Simulation summary

When BaCr2GaO8 in #147 (NSP calculation) is calculated with PBEsol, the density of states within about 0.4 eV of the Fermi energy is 0.739 states/eV per atom and the energy referenced to the state obtained from a ferromagnetic (FM) initial guess is 26.62 meV per Cr atom. When Sn3Si3C4Ge2 in Cm (-0.8% biaxial strain in the (001) plane) is calculated with PBEsol, the density of states within about 0.4 eV of the Fermi energy is 0.192 states/eV per atom, the elastic strain energy is 1.383 meV per atom and the avg. in-plane stress (+ = tension) is -1.580 GPa. We ran AM05 on ordered SnTaTe0.25Se0.75 in #107 ((001) plane strained biaxially by +1%) and found that its density of states within about 0.4 eV of the Fermi energy is 0.425 states/eV per atom. We ran r²SCAN on Fe6CoMn2Ni3 in #99 and found that its density of states within about 0.4 eV of the Fermi energy is 0.775 states/eV per atom, its near-E_F spin polarization is -29.78 % and its maximum spin magnetic moment on a single atom is 2.876 μ_B. When Fe7SnAl4 in #164 (in the unit cell of Fe7GaAl4) is calculated with HISS, the density of states within about 0.4 eV of the Fermi energy is 0.228 states/eV per atom, the near-E_F spin polarization is -30.27 % and the maximum spin magnetic moment on a single atom is 2.984 μ_B. We ran rev-vdW-DF2 on ordered Zn0.25Hg0.75P2 in #12 ((100) plane strained biaxially by +1.5%, remaining dimensions unchanged) (remark: doubtful: a control may not isolate what it is meant to, or may not be quite as described) and found that its density of states within about 0.4 eV of the Fermi energy is 0.183 states/eV per atom. We ran mBEEF on LaTeO in #64 ((001) plane strained biaxially by +1%) and found that its density of states within about 0.4 eV of the Fermi energy is 0.182 states/eV per atom. When ordered Ba0.5Ca0.5Mn4As2 in #10 is calculated with r²SCAN (remark: doubtful: the cells may be in different spin or electronic states, so their differences needn't come from the stated change), the density of states within about 0.4 eV of the Fermi energy is 0.409 states/eV per atom, the near-E_F spin polarization is -41.82 % and the maximum spin magnetic moment on a single atom is 4.105 μ_B. We ran rev-vdW-DF2 on ordered SnTaSe3.5Te0.5 in #6 and found that its density of states within about 0.4 eV of the Fermi energy is 0.459 states/eV per atom. We ran LDA on orthorhombic Ni2Si ((100) plane strained biaxially by -1.5%) and found that its density of states within about 0.4 eV of the Fermi energy is 0.380 states/eV per atom. We ran SOGGA on Sn2MnTe4 in #12 (collinear up-up-down state) and found that its density of states within about 0.4 eV of the Fermi energy is 0.458 states/eV per atom, its near-E_F spin polarization is 2.97 %, its maximum spin magnetic moment on a single atom is 3.506 μ_B and its energy relative to the solution from a ferromagnetic initial guess is -13.58 meV per Mn atom. When BaCuMnSe3 in #11 is calculated with SOGGA, the density of states within about 0.4 eV of the Fermi energy is 0.395 states/eV per atom, the near-E_F spin polarization is 78.07 % and the maximum spin magnetic moment on a single atom is 3.684 μ_B. We ran PBEsol on Ir5Ni2Si2Ge2 in #156 and found that its density of states within about 0.4 eV of the Fermi energy is 0.713 states/eV per atom. When MnPb4 in #69 is calculated with PBEsol (remark: not the ground state; doubtful: the average over energy may be far from the value at the Fermi level itself, and can even change the other way), the density of states within about 0.4 eV of the Fermi energy is 0.654 states/eV per atom. When In3Bi3Se7S in #160 ((11-20) plane strained biaxially by +2.25%) is calculated with v2-sregTM, the density of states within about 0.4 eV of the Fermi energy is 0.252 states/eV per atom. We ran HSE06 on La3Rh2ZnGa2 in #46 and found that its density of states within about 0.4 eV of the Fermi energy is 0.596 states/eV per atom. When Sn3CGe2 in #115 is calculated with HSE06, the density of states within about 0.4 eV of the Fermi energy is 0.075 states/eV per atom. We ran r²SCAN on Sr4Ir4Ga2SiGe in I4mm (-1.2% uniaxial strain along [100]) and found that its density of states within about 0.4 eV of the Fermi energy is 0.460 states/eV per atom, its elastic strain energy is 1.707 meV per atom and its uniaxial stress σ (positive in tension) is -1.912 GPa. We ran PBEsol+SOC on FePt3 in #123 and found that its density of states within about 0.4 eV of the Fermi energy is 0.972 states/eV per atom, its maximum spin magnetic moment on a single atom is 3.194 μ_B and its maximum absolute m_orb over all atomic sites is 0.037 μ_B. Experimentally, FePt3 (Cu3Au type, Pm-3m) has an ordered moment of 3.3 μB (for Fe, atomically ordered, neutron diffraction). When MnCo2Ni9 in #123 (under 4 GPa) is calculated with r2SCAN+rVV10 (remark: doubtful), the density of states within about 0.4 eV of the Fermi energy is 1.003 states/eV per atom. When L10 PtFe ((001) plane strained biaxially by +1.6%) is calculated with PBEsol (remark: not the ground state), the density of states within about 0.4 eV of the Fermi energy is 1.209 states/eV per atom, the maximum spin magnetic moment on a single atom is 2.949 μ_B, the elastic strain energy is 5.918 meV per atom and the avg. in-plane stress (+ = tension) is 4.786 GPa. In experiments on PtFe (P4/mmm), the ordered moment is 2.8 μB (for Fe, by neutron diffraction, on a bulk sample). We ran r²SCAN on Fe5Co6In in #71 ((001) plane strained biaxially by +1.6%) and found that its density of states within about 0.4 eV of the Fermi energy is 0.261 states/eV per atom, its near-E_F spin polarization is 12.42 %, its maximum spin magnetic moment on a single atom is 3.124 μ_B, its elastic strain energy is 7.437 meV per atom and its avg. in-plane stress (+ = tension) is 5.897 GPa. When Al2TaC2 in #12 (Immm site ordering) is calculated with HSE12s, the density of states within about 0.4 eV of the Fermi energy is 0.310 states/eV per atom. When Mn2PtAl3 in #47 (↑↓↑↓ spin order) is calculated with PBEsol, the density of states within about 0.4 eV of the Fermi energy is 0.570 states/eV per atom, the maximum spin magnetic moment on a single atom is 1.797 μ_B and the energy relative to the solution from a ferromagnetic initial guess is -29.64 meV per Mn atom. We ran LDA on ordered TaSnS3.5Se0.5 in #156 and found that its density of states within about 0.4 eV of the Fermi energy is 0.297 states/eV per atom. When Ti2MnCdC in #139 (in the unit cell of Sc2MnCdC) is calculated with PBEsol, the density of states within about 0.4 eV of the Fermi energy is 0.966 states/eV per atom and the maximum spin magnetic moment on a single atom is 1.488 μ_B. We ran r²SCAN on MnAuLi in #107 (collinear up-up-down state) and found that its density of states within about 0.4 eV of the Fermi energy is 0.428 states/eV per atom, its near-E_F spin polarization is -11.52 %, its maximum spin magnetic moment on a single atom is 4.188 μ_B and its energy relative to the solution from a ferromagnetic initial guess is 77.83 meV per Mn atom. When Mg6Co4ZnCdSi4 in Cm is calculated with r²SCAN, the density of states within about 0.4 eV of the Fermi energy is 0.319 states/eV per atom. We ran PBEsol on InSb in #53 (uniaxial [001] strain of +1.5%) and found that its density of states within about 0.4 eV of the Fermi energy is 0.517 states/eV per atom, its elastic strain energy is 2.102 meV per atom and its uniaxial stress σ (positive in tension) is 1.344 GPa. We ran PBEsol on Ba2SrAl2SnO9 in #164 ((0001) plane strained biaxially by +0.75%) and found that its density of states within about 0.4 eV of the Fermi energy is 0.701 states/eV per atom, its elastic strain energy is 1.050 meV per atom and its avg. in-plane stress (+ = tension) is 2.129 GPa. When ordered TaNiGe0.5Si0.5 in #26 is calculated with HSE06, the density of states within about 0.4 eV of the Fermi energy is 0.368 states/eV per atom. When ordered Zr0.5Ti0.5MoS4 in #187 is calculated with MS-B86bl, the density of states within about 0.4 eV of the Fermi energy is 0.267 states/eV per atom.